Ti4Ta3VC8 (space group C2/m), +1.2% axial strain in the [001] direction by DFT-PBE -> cell volume per atom 11 Å^3/atom
Co3Cu5 (space group P2/m) by DFT-PBE -> cell volume per atom 12 Å^3/atom
ordered WS0.5SeTe0.5 (space group P3m1), P3m1 ordered phase, 22% dissimilar pairs by r2SCAN+D3(BJ) -> cell volume per atom 21 Å^3/atom
Cu2ScAlO4 (space group C2/m), +0.5% axial strain in the [010] direction by DFT-PBEsol -> cell volume per atom 11 Å^3/atom
NbW3S2Se6 (space group P3m1), +3.6% biaxial strain in the (0001) plane by rev-vdW-DF2 -> cell volume per atom 21 Å^3/atom
Eu2SeTe (space group R-3m) by SevenNet-l3i5 (machine-learned potential) -> cell volume per atom 32 Å^3/atom
cubic zirconium mononitride, under biaxial strain of +3% in the (001) plane by DFT-PBE -> cell volume per atom 13 Å^3/atom [lab value: unstrained ZrN (Fm-3m): volume 11.99 Å³/atom (diffraction)]
lithium chromium titanium oxide (space group Imma), under biaxial strain of +1.6% in the (010) plane by rigid-ion Morse (force field) -> cell volume per atom 11 Å^3/atom